Calculated properties

zinc blende ZnSe(110) surface, t_film = 6.0 Å / Stillinger-Weber (force field) / surface energy σ: 0.95 J m-2 [lab value: surface energy 0.6 J/m² ((110) face, fracture energy, fracture experiments)]
Pt3ZrSi4 (Pm), neutral platinum vacancy (site 1 of 3), supercell size: 32 atoms, reference: pure elements / r2SCAN+D3(BJ) / formation energy: 1.42 eV
RhIr3(010) surface (C2/m), t_film = 6.8 Å / LDA / theoretical VBM–CBM gap: 0.00 eV
ordered InTe0.5S0.5(110) surface (Pmn21), t_film = 7.8 Å / SevenNet-0 (machine-learned potential) / surface energy σ: 0.13 J m-2
rock salt yttrium nitride(001) surface, t_film = 14.7 Å / PBE / conduction band minimum below the vacuum level: 3.00 eV
rock salt rubidium bromide(110) surface (Fm-3m), t_film = 9.7 Å / PBE0@PBE / theoretical VBM–CBM gap: 5.70 eV [lab value: bulk RbBr (NaCl structure, Fm-3m): band gap 7.51 eV]
β-Zn2BaAs2(101) surface (I4/mmm), t_film = 7.8 Å / PBEsol / ionization energy: 4.49 eV
CdTeMoO6 (P-421m), sheet, 2 layers / PBE+D3(BJ) / ionization energy: 8.03 eV
Sn3ZnO4 (Pmm2), sheet, 2 layers / LDA / theoretical VBM–CBM gap: 1.17 eV
paraelectric lithium tantalate / PBE / mean atomic volume: 10.8 A^3/atom [lab value: LiTaO3 (R3c): volume 10.56 Å³/atom (diffraction)]
theta-alumina(100) surface, t_film = 5.8 Å / LDA / theoretical VBM–CBM gap: 4.47 eV [lab value: bulk Al2O3 (θ, C2/m): band gap 7.4 eV]
α-zirconium nitride bromide, isolated sheet, layer count 2 / HSE06@PBE / theoretical min. direct gap: 3.135 eV
WTaSe4 (P-6m2), substitutional sulfur on the selenium site (next to 3 W), substitution level 1/16 / vdW-DF2 / density of states within about 0.4 eV of the Fermi energy: 0.369 states/eV per atom
In2Na10Se7S (Pm) / vdW-DF-cx / formation energy per atom: -1.08 eV atom⁻¹
MgZnO2 (Cm), (010) surface, 6.5 Å film / PBEsol / ionization energy: 5.73 eV
Sr2OS(11-20) surface (R-3m), t_film = 7.8 Å / PBE / conduction band minimum below the vacuum level: 1.89 eV
K2H4PN (Pm), substitutional calcium on the potassium site (14-fold site), substitution level 1/8 / PET-OMat-S (machine-learned potential) / substitution energy: -0.84 eV
ZnTe (F-43m), neutral Te vacancy, 32-atom cell / HSE06@PBE / theoretical widest band gap in the vicinity of the Fermi level: 2.210 eV / theoretical occupied-unoccupied gap: 2.210 eV [lab value: undoped ZnTe (zincblende, F-43m): band gap 2.3 eV]
Sn3Si5C4Ge4 (P3m1), neutral carbon vacancy (site 1 of 4), periodic cell with 48 atoms / PBEsol / density of states within about 0.4 eV of the Fermi energy: 0.246 states/eV per atom
TaWS3Te (P3m1), neutral W-on-S antisite (site 2 of 3), 24-atom cell / rev-vdW-DF2 / mean radial shift ⟨Δr⟩ of the defect's first neighbours (negative if inward): -0.248 Å / maximum host-atom displacement: 0.310 Å
tungsten phosphide(11-20) surface (P-6m2), t_film = 9.6 Å / PBEsol / mean NN distance: 2.422 Å / height difference between the highest and lowest nuclei in the film: 8.476 Å / minimum interatomic distance: 2.366 Å
aluminum nitride, film with its surfaces parallel to the (10-10) planes, thickness of about 8 Å, with substitution of the outermost Al by B / PBEsol / ionization energy: 6.51 eV
lithium gallium telluride(11-20) surface (R3m), t_film = 6.5 Å / PBEsol / ionization energy: 5.41 eV
ordered Li2S0.5Se0.5 (R-3m), substitutional arsenic on the sulfur site, 25% As-doped / HSE06 / theoretical widest band gap in the vicinity of the Fermi level: 1.768 eV / theoretical occupied-unoccupied gap: 0.345 eV / net spin magnetisation per cell: 1 μB / largest on-site spin moment: 0.340 μB
TaMoN2 (P-3m1), (10-10) surface, 9.9 Å film / LDA / mean NN distance: 2.117 Å / height difference between the highest and lowest nuclei in the film: 8.647 Å / minimum interatomic distance: 2.075 Å
ordered Si2.5Ge0.5N4 (Pm) / PBE / lattice parameter a: 7.721 Å / unit cell dimension b: 2.956 Å / lattice parameter c: 7.745 Å
HfWVIrO8 (Pmmm) / PBE / magnetic moment per atom: 0.12 μB/atom
Al2S3 (R-3c) / PW91 / theoretical VBM–CBM gap: 2.48 eV [lab value: Al2S3 (α, P61): band gap 4.1 eV (300 K)]
PdAg2O2(010) surface (Immm), t_film = 11.4 Å / LDA / theoretical VBM–CBM gap: 0.00 eV
Al5Cu (P2/m) / EAM (force field) / frequency of the lowest Γ-point optical mode (negative values denote imaginary frequencies): 129.9 1/cm
CuGa2(110) surface (Fm-3m), t_film = 10.2 Å / PBEsol / density of states within about 0.2 eV of the Fermi energy: 0.329 states/eV per atom
zinc monoarsenide(010) surface (Pbca), t_film = 11.0 Å / PW91 / theoretical min. direct gap: 1.023 eV